compound	space group	theory	shear modulus μ [GPa]	modulus of elasticity in tension [GPa]	Poisson's ratio	ρ_calc [g/cm^3]	B [GPa]	Ranganathan–Ostoja-Starzewski anisotropy index	measured
orthorhombic Y₄C₂F	Imma	r²SCAN	51.5	128	0.24	4.98	83.5	0.45	-
tetragonal Ti₂VNi	P4/mmm	r²SCAN	44.0	120	0.36	5.93	141	0.69	-
tetragonal AgGaSiS₄	I4̄	r²SCAN	19.9	51.9	0.30	3.58	43.5	0.97	-
rhombohedral MgGe(SO₄)₃	R3c	r²SCAN	35.8	93.0	0.30	2.95	66.1	3.0	-
LiNd2OsO6	P21/c	r²SCAN	60.4	156	0.29	7.96	122	0.50	-
tetragonal ScPt₉Al₂	P4/mmm	r²SCAN	95.3	252	0.32	17	238	0.29	-
HfSnS4	C2/m	r2SCAN+rVV10	22.0	54.8	0.24	5.13	26.2	5.1	-
orthorhombic SrMgAu	Pnma	r²SCAN	17.5	46.4	0.32	6.50	43.5	0.69	-
monoclinic La₂AuGe₃	C2/m	r²SCAN	49.4	123	0.25	8.02	78.7	0.62	-
(NH4)4(HTeOF3)(HTeSO5F3)(SO4)	P1	r2SCAN+rVV10	10.5	27.8	0.32	2.72	24.7	0.39	-
Sr2Ta2O7	Fd-3m	r²SCAN	105	260	0.24	7.16	168	0.15	-
monoclinic Cr₃Te₄	-	r2SCAN+rVV10	30.7	77.9	0.27	6.44	56.5	0.22	bulk modulus 43 GPa (powder, synchrotron XRD in diamond anvil cell to 30 GPa)